Computed values

Task: estimate the MACE-MPA-0 (machine-learned potential) result for Mn6GaSn2Si3 (space group Cmmm) (at 16 GPa) (remark: doubtful: it relaxed to a cell whose proportions differ from the given one's by over 8%; without LO-TO splitting).
Answer: highest-frequency Γ mode without LO–TO splitting 365 cm⁻¹

Task: estimate the GGA-PBEsol result for CsRbCd$_{2}$P$_{2}$ (space group P4mm) (ε$_{biax}$ = +1.6% in the (001) plane) (remark: without LO-TO splitting).
Answer: highest-frequency Γ mode without LO–TO splitting 238 cm⁻¹

Q: What does HSE12s give for Pd$_{4}$Au$_{4}$Ge (space group I4/mmm) (remark: without LO-TO splitting)?
A: The highest-frequency Γ mode without LO–TO splitting is 181 cm⁻¹.

Task: estimate the r²SCAN result for B$_{2}$Al$_{4}$AsSb$_{5}$ (space group P3m1) (shear strain of +4.5% between the [0001] and [1$\bar{1}$00] directions) (remark: without LO-TO splitting).
Answer: highest-frequency Γ mode without LO–TO splitting 545 cm⁻¹

Task: estimate the SevenNet-l3i5 (machine-learned potential) result for PbPtO4 (space group I41md) (remark: without LO-TO splitting).
Answer: highest-frequency Γ mode without LO–TO splitting 619 cm⁻¹

Q: What does r²SCAN give for In$_{2}$AlP$_{3}$ (space group P6$_{3}$mc) (remark: without LO-TO splitting)?
A: The highest-frequency Γ mode without LO–TO splitting is 451 cm⁻¹.

Q: What does MACE-MPA-0 (machine-learned potential) give for Sr2Cu2MgO2S2 (space group I4/mmm) (remark: without LO-TO splitting)?
A: The highest-frequency Γ mode without LO–TO splitting is 597 cm⁻¹.

Task: estimate the HSE result for Cd$_{3}$Zn$_{3}$S$_{2}$Te$_{4}$ (space group Cm) (ε$_{biax}$ = +0.5% in the (001) plane) (remark: without LO-TO splitting).
Answer: highest-frequency Γ mode without LO–TO splitting 273 cm⁻¹

Q: What does vdW-DF3-opt2 give for 2H-ZnS (shear strain of +6.75% between the [1$\bar{1}$00] and [0001] directions) (remark: without LO-TO splitting)?
A: The highest-frequency Γ mode without LO–TO splitting is 332 cm⁻¹.
Experiment gives unstrained ZnS (F-43m) a highest zone-centre phonon of 277.5 cm⁻¹ (16 K, Raman scattering).

Task: estimate the GGA-PBEsol result for BaAuSn (space group Imm2) (remark: without LO-TO splitting).
Answer: highest-frequency Γ mode without LO–TO splitting 139 cm⁻¹

Task: estimate the GGA-PBEsol result for Ir$_{2}$CuAl$_{4}$ (space group R$\bar{3}$m) (remark: without LO-TO splitting).
Answer: highest-frequency Γ mode without LO–TO splitting 365 cm⁻¹

Q: What does GGA-PBEsol give for ZrAuIn (space group P6$_{3}$mc) (remark: without LO-TO splitting)?
A: The highest-frequency Γ mode without LO–TO splitting is 189 cm⁻¹.

Task: estimate the PET-OMAD-S (machine-learned potential) result for SnC$_{5}$Si$_{2}$ (space group I$\bar{4}$) (remark: without LO-TO splitting).
Answer: highest-frequency Γ mode without LO–TO splitting 886 cm⁻¹

Task: estimate the MACE-MPA-0 (machine-learned potential) result for Ta$_{3}$Rh (space group Fm$\bar{3}$m) (remark: without LO-TO splitting).
Answer: highest-frequency Γ mode without LO–TO splitting 158 cm⁻¹

Q: What does MACE-MPA-0 (machine-learned potential) give for scheelite-type YAsO4 (space group I41/a) (remark: without LO-TO splitting)?
A: The highest-frequency Γ mode without LO–TO splitting is 773 cm⁻¹.
When YAsO4 (I41/amd) is measured, the highest zone-centre phonon is 888 cm⁻¹ (powder, Raman).

Task: estimate the GGA-PBEsol result for ZrFe5O3 (space group P31m) (remark: without LO-TO splitting).
Answer: highest-frequency Γ mode without LO–TO splitting 560 cm⁻¹